According to rev-vdW-DF2, hexagonal NbS (space group P-6m2) (+2% biaxial strain in the (10-10) plane, other dimensions held) has a computed band gap of 0.00 eV.
According to PET-OMat-S (machine-learned potential), trigonal Ga6NP2As3 (space group P3m1) has a volume of 20.7 Å³/atom.
At the r2SCAN+D3(BJ)-ATM level, cubic RbTaF6 (space group Fm-3m) (+1% uniaxial strain along [001]) shows a computed smallest direct gap of 7.275 eV.
According to PBEsol, AgPtCu4 (space group F-43m) has a Drude plasma energy (mean over directions) of 5.820 eV, a resistivity times mean free path, ρλ (mean over directions) of 10.14 10⁻¹⁶ Ω m², a Poisson's ratio (Hill average) of 0.347, a longitudinal speed of sound in a polycrystal of 4.582 km/s, a transverse speed of sound in a polycrystal of 2.216 km/s and an elastic Debye temperature of 317.1 K.
At the PBEsol level, cubic Ca2CuGa (space group Fm-3m) shows an elastic constant C44 of 36.30 GPa, a Drude plasma energy (mean over directions) of 5.375 eV, a resistivity times mean free path, ρλ (mean over directions) of 11.02 10⁻¹⁶ Ω m², a Poisson's ratio (Hill average) of 0.273, a longitudinal speed of sound in a polycrystal of 4.346 km/s and a transverse speed of sound in a polycrystal of 2.430 km/s.
According to MACE-MPA-0 (machine-learned potential), monoclinic Be2Ge2BiSb3 (space group C2) has a bulk modulus of 60 GPa.
According to GFN1-xTB (tight binding), 8H-SiC (at 4 GPa) has a computed smallest direct gap of 2.845 eV. Experimentally, SiC (3C, F-43m) at ambient pressure has a smallest direct gap of 6.0 eV (298 K).
At the G0W0+BSE level, NaBrF2 (space group P63/mmc) (at 4 GPa) shows a binding energy of the lowest direct exciton of 2.208 eV and a refractive index at 589 nm with excitons of 1.569.
According to PBEsol, CuAu-ordered CuInS2 (space group P-4m2) has a volume of 20.8 Å³/atom. Experimentally, CuInS2 (I-42d) has a volume of 21.04 Å³/atom (diffraction).
According to HSE12s+SOC, MgAs2O6 (space group C2/m) has an electron effective mass of 0.44 m_e.
According to r2SCAN, rhombohedral Pd4Ag3Au (space group R-3m) has a volume of 16.0 Å³/atom.
At the PET-OMat-S (machine-learned potential) level, cubic LiZrCu4 (space group F-43m) shows a formation energy of -0.12 eV/atom.
According to LDA, Zn2HgSe2Te (space group Cm) (+0.75% shear strain between [100] and [010]) has an energy relative to the unstrained cell of 0.080 meV/atom and a shear stress of 0.147 GPa.
At the M06-SX level, monoclinic K4HClBr2 (space group P2/m) (+0.75% biaxial strain in the (001) plane) shows a computed smallest direct gap of 5.180 eV.
At the HSE06 level, orthorhombic TiMo3 (space group Immm) shows a density of states within about 0.4 eV of the Fermi level of 0.512 states/eV per atom.
At the LDA level, tetragonal Ti2SiSb3 (space group P-4m2) shows a computed band gap of 0.00 eV.
According to AM05, cubic HfRe (space group Pm-3m) has a formation energy of -0.27 eV/atom.
At the PBEsol level, cubic HfCo3 (space group Pm-3m) shows a density of states within about 0.2 eV of the Fermi level of 1.262 states/eV per atom, a mean Fermi velocity of 2.350 10⁵ m/s, a spin polarisation near the Fermi level of -66.37 %, a shear modulus (Hill average) of 80.90 GPa, a Young's modulus (Hill average) of 213.9 GPa and an elastic constant C11 of 263.6 GPa.
At the r2SCAN level, orthorhombic In4NAs3 (space group Amm2) (remark: without LO-TO splitting) shows a highest zone-center phonon of 438 cm-1.
At the r2SCAN+D3(BJ) level, tetragonal CaIn2Se4 (space group I422) (remark: without LO-TO splitting) shows a highest zone-center phonon of 252 cm-1.
At the HSE06 level, tetragonal Sr2HgP2 (space group I4/mmm) shows a lattice constant a of 4.418 Å, a lattice constant c of 16.05 Å, a density of 4.643 g/cm³ and a mean distance to the nearest neighbour of 2.640 Å.
According to PBE0, rhombohedral ordered In0.4Ga0.6P0.8Sb0.2 (space group R3m) (+0.8% biaxial strain in the (0001) plane) has a computed smallest direct gap of 0.970 eV, an energy relative to the unstrained cell of 1.471 meV/atom and a mean in-plane stress, positive in tension of 1.224 GPa.
At the revTPSS level, Fe2CoSi (space group F-43m) (on the lattice of Fe2CoGe) shows a magnetic moment of 1.25 μB/atom. As measured, unstrained Fe2CoSi (inverse Heusler Xa (Hg2CuTi type), F-43m) has a saturation moment per atom of 1.248 μB.
According to MS0, tetragonal Ta2Co (space group I4/mcm) has a computed band gap of 0.00 eV. When it is measured, the band gap is 0 eV (C16, a metal, no gap).
At the rev-vdW-DF2 level, Sn2PtTe6 (space group P-3m1) shows a formation energy of -0.18 eV/atom.
At the r2SCAN level, cubic Ba2ZnSbO6 (space group Fm-3m) shows a density of states within about 0.2 eV of the Fermi level of 0.970 states/eV per atom.
At the BEEF-vdW level, orthorhombic TaCuAl (space group Imma) shows a volume of 14.7 Å³/atom.
At the SOGGA11 level, Cu2ZrP2 (space group P-3m1) shows a formation energy of -0.83 eV/atom.
According to PBEsol, MgCd3S2Se2 (space group R3m) has a volume of 25.9 Å³/atom.
According to r2SCAN+D3(BJ), trigonal HfTi2Te6 (space group P-31m) (-2% biaxial strain in the (0001) plane) (remark: without LO-TO splitting) has a highest zone-center phonon of 256 cm-1.
At the PBEsol level, triclinic ordered Sn0.75Ge0.25S2 (space group P1) shows a formation energy of -0.32 eV/atom.
According to r2SCAN, monoclinic ordered Cs2CdSe0.5S1.5 (space group Cm) (remark: doubtful) has a hole mass (harmonic mean over directions) of 1.910 m_e.